DFT results

| Formula | Symmetry | System | Theory | Remark | Result | lab value |
|---|---|---|---|---|---|---|
| MgO2Zn (010) surface | Cmmm | 7.8 Å film | DFT (r2SCAN) | - | vacuum work function 5.17 eV | - |
| N6Ti5Zr (100) surface | C2/m | 6.4 Å film | r2SCAN+rVV10 | - | surface energy 1.99 J m-2 | - |
| Na4SSe | P4/mmm | (101) surface, 15.3 Å film | PBE+D3(BJ) | - | E_vac − E_VBM 3.99 eV | - |
| R8 Ge | R-3 | - | PET-OMAD-S (machine-learned potential) | - | volume 20.4 Å³/atom | Ge (Fd-3m): volume 22.63 Å³/atom (298 K, diffraction) |
| elemental chromium (Cr) | Im-3m | (110) slab, 6.0 Å film | optB88-vdW | doubtful: it includes the strain energy of another functional's geometry | surface energy 3.47 J m-2 | Cr (Im-3m): mean surface energy 2.3 J/m² (solid-vapor, at the melting point) |
| arsenous iodide (AsI3) | R-3 | - | PBE+D3(BJ) | - | volumetric mass density 5.224 g/cc; average nearest-neighbour interatomic distance 2.828 Å; a 7.081 Å; cell length c 20.01 Å; mean interatomic distance between arsenic and its 6 nearest neighbouring atoms 2.869 Å | density 4.73 g/cm³ (hexagonal, 298 K), a = 7.209, c = 21.436 Å (diffraction) |
| FeCo2Ni2 | I4/mmm | (110) surface, 5.3 Å film | DFT-PBE | - | average nearest-neighbour interatomic distance 2.444 Å; vertical distance between the film's topmost and bottommost nuclei 3.655 Å; shortest nearest-neighbor distance 2.424 Å | - |
| Ca2ScVO6 | I4/m | - | DFT-PBEsol | - | volume 11.3 Å³/atom | - |
| pyrite palladium diselenide | - | - | RPBE | - | density of states within about 0.4 eV of the Fermi energy 0.556 states/eV per atom | - |
| In2SSe | R3m | 2D form, 2 layers | HSE06@PBE | doubtful | E_vac − E_VBM 6.45 eV | - |
| Al4SSe3 | P3m1 | neutral Se-site vacancy (V_Se) (site 1 of 3), 32-atom cell, from the pure elements | PBEsol+D3(BJ) | - | formation enthalpy 3.12 eV | - |
| N3Nb2Ta (11-20) surface | P-6m2 | 5.9 Å film | PET-OMat-S (machine-learned potential) | - | surface energy 2.65 J m-2 | - |
| GaInN8Sc4Y2 | Fmm2 | - | DFT-PBEsol | - | calculated band gap 0.64 eV | - |
| GeSiW (110) surface | I4mm | 9.3 Å film | r2SCAN+D3(BJ)-ATM | - | DOS at the Fermi level 0.529 states/eV per atom | - |
| AsIn2P (11-20) surface | P3m1 | 6.3 Å film | DFT (r2SCAN) | - | average nearest-neighbour interatomic distance 2.557 Å; vertical distance between the film's topmost and bottommost nuclei 4.795 Å; shortest nearest-neighbor distance 2.501 Å | - |
| CdS4Zn3 | P3m1 | substitutional In on the Cd site (In_Cd), 1 in 4 | HSEsol | - | calculated maximum gap around the Fermi energy 1.894 eV; calculated highest occupied to lowest unoccupied eigenvalue gap 0.000 eV | Cd0.25Zn0.75S (alloy, P63mc): band gap 3.2 eV (film, optical absorption) |
| barium monoselenide (BaSe) | I4/mmm | neutral Ba-site vacancy (V_Ba), under -0.75% of biaxial strain in the (001) plane, 32-atom cell | DFT-PBE | doubtful: the moment doesn't fit the electron count, so bands are partly filled on this k-mesh | total magnetization of the cell 1.216 μ_B; maximum spin magnetic moment on a single atom 0.100 μ_B | - |
| CGeSn2 | P-4m2 | - | PW91 | - | density of states within about 0.4 eV of the Fermi energy 0.217 states/eV per atom; energy of mixing ΔE_mix (reference states: SnGe and SnC, both in space group F-43m) 239.2 meV/atom | - |
| NiAs-type chromium(II) telluride | - | - | DFT (r2SCAN) | doubtful: it includes the strain energy of another functional's geometry | formation energy from the elements -0.32 eV/atom | - |
| Ge5N8Si | Pm | substitutional In on the Ge site (In_Ge) (site 1 of 5), 1 in 10 | r2SCAN+D3(BJ)-ATM | - | calculated maximum gap around the Fermi energy 2.794 eV; calculated highest occupied to lowest unoccupied eigenvalue gap 0.000 eV | - |
| GeNi2Si (010) surface | Pmc21 | 5.7 Å film | DFT-PBE | - | surface energy 1.88 J m-2 | - |
| B1 columbium carbide (001) surface | - | 4.5 Å film | DFT (LDA) | - | vacuum work function 3.72 eV | NbC (Fm-3m): work function 3.8 eV |
| CdMgS4Zn2 (11-20) surface | P3m1 | 3.9 Å film | PET-MAD-S 1.6 (machine-learned potential) | - | surface energy 0.42 J m-2 | - |
| β-tin elemental silicon | I41/amd | - | MACE-MPA-0 (machine-learned potential) | - | volume 15.2 Å³/atom | Si (Fd-3m): volume 20.02 Å³/atom (diffraction) |